First-principles data

MACE-MPA-0 (machine-learned potential) gives IrRuCr6N2 (P4/mmm, tetragonal) a volume of 10.8 Å³/atom.

CHGNet 0.3.0 (machine-learned potential) gives GeSi3 (P3m1, trigonal) (-1.5% biaxial strain in the (0001) plane) a volume of 20.8 Å³/atom.

r2SCAN+D3(BJ) predicts that AlB3N3P (Pmm2, orthorhombic) has a volume of 11.4 Å³/atom.

DFT (r2SCAN) gives InSc5N6 (P2/m, monoclinic) (-2% uniaxial strain along [010]) a volume of 11.5 Å³/atom.

MACE-MPA-0 (machine-learned potential) gives Zr2SnBaO6 (Cmcm, orthorhombic) a volume of 15.4 Å³/atom.

PBE+U predicts that Eu5Al5Sn (P-6m2) has a volume of 27.7 Å³/atom.

DFT (r2SCAN) predicts that ZrSc2BaO6 (P4/mmm, tetragonal) has a volume of 13.0 Å³/atom.

In experiments on unstrained AlF3 (R-3c), the volume is 10.92 Å³/atom (diffraction). MACE-MPA-0 (machine-learned potential) gives AlF3 (aluminum trifluoride) (Pm-3m, cubic) (-0.75% biaxial strain in the (111) plane) a volume of 12.0 Å³/atom.

PBE+D3(BJ) predicts that WSSe (P-3m1, trigonal) has a volume of 18.6 Å³/atom.

DFT (PBE) predicts that Sr2N (distrontium nitride) (R-3m, rhombohedral) (+0.5% uniaxial strain along [0001]) has a volume of 30.6 Å³/atom.

PET-OMat-S (machine-learned potential) predicts that AuIn4Sb5 (R3m, rhombohedral) has a volume of 35.0 Å³/atom.

LAK predicts that Ga3AsSb2 (I-4m2) (-3% biaxial strain in the (001) plane) has a volume of 27.4 Å³/atom.

DFT (r2SCAN) gives MgPbSe2 (R-3m, rhombohedral) (at 1 GPa) a volume of 24.5 Å³/atom.

PET-MAD-S 1.6 (machine-learned potential) predicts that InGa2AlSe6 (R3) (+1.6% biaxial strain in the (0001) plane) has a volume of 22.7 Å³/atom.

Experimentally, unstrained SiO2 (P3221) has a volume of 12.55 Å³/atom (diffraction). SevenNet-l3i5 (machine-learned potential) gives α-quartz SiO2 (P3121) (-2% uniaxial strain along [0001]) a volume of 13.2 Å³/atom.

When PtSc (Pm-3m) is measured, the volume is 17.45 Å³/atom (diffraction). revPBE gives CsCl-type PtSc a volume of 18.3 Å³/atom.